{"compound": "(010) monoclinic AlBP2 surface", "space_group": "Cm", "system": "8.3 Å thick layer", "method": "DFT (r2SCAN)", "DOS at EF [states/eV per atom]": 0.356}
{"compound": "PbGeO4", "space_group": "Cmmm", "system": "neutral O vacancy (4-fold site), 24-atom cell", "method": "DFT-PBE", "mean radial displacement of the defect's first coordination shell (positive outward) [Å]": -0.190, "maximum atomic displacement in the host lattice [Å]": 1.804}
{"compound": "ZrTi4N5", "space_group": "C2/m", "system": "neutral Ti vacancy (site 2 of 2), 30-atom cell, from the pure elements", "method": "DFT (r2SCAN)", "formation energy [eV]": 2.86}
{"compound": "monoclinic ordered Ta0.5Nb0.5MoIr2Si2", "space_group": "Pm", "method": "DFT-PBEsol", "formation enthalpy [eV atom⁻¹]": -0.72}
{"compound": "tetragonal LaBC", "space_group": "I4mm", "method": "LAK", "electronic DOS in a window of about ±0.4 eV centered on the Fermi energy [states/eV per atom]": 0.321}
{"compound": "(10-10) wurtzite Si0.5Ge0.5 surface", "space_group": "P63mc", "system": "d_slab = 6.8 Å, hydrogen termination", "method": "DFT-PBEsol", "ionization potential [eV]": 4.53}
{"compound": "(100) orthorhombic BAl2P2As surface", "space_group": "Imm2", "system": "5.5 Å thick layer", "method": "PBE0@PBE", "calculated direct band gap [eV]": 1.810}
{"compound": "(110) cubic boron monophosphide surface", "system": "16.0 Å thick layer", "method": "DFT (r2SCAN)", "electron affinity (EA) [eV]": 5.05}
{"compound": "cubic magnesium monoxide (MgO)", "space_group": "F-43m", "system": "(110) slab, 9.8 Å thick layer", "method": "r²SCAN+D4", "calculated direct band gap [eV]": 3.638, "measured": "bulk MgO (cubic, Fm-3m): band gap = 7.5 eV"}
{"compound": "monoclinic ordered In0.8Ga0.2As", "space_group": "Cm", "system": "v_In^0 defect (site 2 of 4), 30-site supercell, all Δμ = 0 relative to the elemental phases", "method": "DFT (r2SCAN)", "remark": "doubtful", "formation energy [eV]": 3.68}
{"compound": "CsGeBr2Cl", "space_group": "Cm", "system": "(010) surface, 8.0 Å film", "method": "rSCAN", "calculated direct band gap [eV]": 3.451}
{"compound": "GaAl2Sb2As", "space_group": "P3m1", "system": "Se substituting for Sb (next to 1 Al and 3 Ga), 1 in 8", "method": "hybrid DFT (HSE06)", "remark": "doubtful", "net μ_spin per cell [Bohr magnetons]": 0.000, "maximum atom-resolved spin moment [Bohr magnetons]": 0.000}
{"compound": "(110) CsCl-type iron monoaluminide surface", "system": "10.3 Å thick layer", "method": "DFT (LDA)", "work function Φ [eV]": 4.80}
{"compound": "(001) FeSi-type ruthenium monosilicide surface", "space_group": "P213", "system": "9.5 Å thick layer", "method": "DFT (r2SCAN)", "work function Φ [eV]": 4.61}
{"compound": "SbInSeTe2", "system": "Te_Se^0 defect in a sheet, calculated in a cell of 35 atoms", "method": "DFT (r2SCAN)", "remark": "doubtful", "electron affinity (EA) [eV]": 4.24}
{"compound": "hexagonal MoNbN2", "space_group": "P-6m2", "method": "DFT (r2SCAN)", "volume per atom [Å³/atom]": 10.5}
{"compound": "normal spinel cobalt gallate", "system": "v_Ga^0 defect, calculated in a cell of 28 atoms", "method": "hybrid DFT (HSE06)", "calculated energy gap between occupied and unoccupied states [eV]": 0.000}
{"compound": "monoclinic W3NbS5Se3", "space_group": "Cm", "method": "DFT (r2SCAN)", "calculated bandgap [eV]": 0.00}
{"compound": "Fe2SnGe", "space_group": "P-6m2", "method": "DFT-PBE", "calculated bandgap [eV]": 0.00}
{"compound": "hexagonal SnMgNa2", "space_group": "P63/mmc", "method": "DFT-PBEsol", "volume per atom [Å³/atom]": 27.2, "measured": "volume = 27.85 Å³/atom (293 K, diffraction)"}
{"compound": "MoRuAl4", "space_group": "Cmmm", "system": "(100) surface, 9.1 Å film", "method": "r²SCAN+rVV10", "work function Φ [eV]": 4.46}
{"compound": "(110) orthorhombic V3GeN surface", "space_group": "Cmcm", "system": "11.5 Å thick layer", "method": "DFT (r2SCAN)", "specific surface energy [J/m²]": 2.36}
{"compound": "fluorite-type strontium dichloride", "space_group": "Fm-3m", "method": "DFT-PBE", "calculated widest band gap in the vicinity of the Fermi level [eV]": 5.227, "calculated energy gap between occupied and unoccupied states [eV]": 5.227, "measured": "band gap = 7.5 eV (Cl K and L2)"}
{"compound": "WMo3S8", "space_group": "Imm2", "system": "neutral S interstitial, 24-atom cell, from the pure elements", "method": "PBE+D3(BJ)", "formation energy [eV]": 2.84}
{"compound": "(11-20) rhombohedral Li4NCl surface", "space_group": "R-3m", "system": "3.6 Å thick layer", "method": "revPBE", "specific surface energy [J/m²]": 0.37}
{"compound": "trigonal ordered In0.5Al0.25Ga0.25N", "space_group": "P3m1", "method": "GFN1-xTB (tight binding)", "volume per atom [Å³/atom]": 14.9}
{"compound": "CuFeSe2", "space_group": "P3m1", "system": "(11-20) surface, 3.9 Å film", "method": "DFT-PBE", "specific surface energy [J/m²]": 0.30}
{"compound": "Al3InAsSb3", "space_group": "R3m", "system": "(11-20) surface, 8.7 Å film", "method": "PBEsol+D3(BJ)", "ionization potential [eV]": 4.69}
{"compound": "(11-20) hexagonal NiLa2Si3 surface", "space_group": "P-6m2", "system": "4.0 Å thick layer", "method": "DFT (LDA)", "specific surface energy [J/m²]": 1.41}
{"compound": "cubic NbBiNa2O6", "space_group": "Fm-3m", "method": "revTPSS", "CBM effective mass [m_0]": 0.25}
{"compound": "orthorhombic NiFe3Lu2B4C2", "space_group": "C222", "method": "PET-OMat-S (machine-learned potential)", "transverse sound velocity vt of the polycrystalline aggregate [km s⁻¹]": 2.958, "Debye characteristic temperature from elastic data [K]": 447.7}
{"compound": "monoclinic hafnium(IV) selenide (HfSe2)", "space_group": "P21/c", "system": "(001) slab, 12.9 Å thick layer", "method": "DFT-PBEsol", "specific surface energy [J/m²]": 0.72}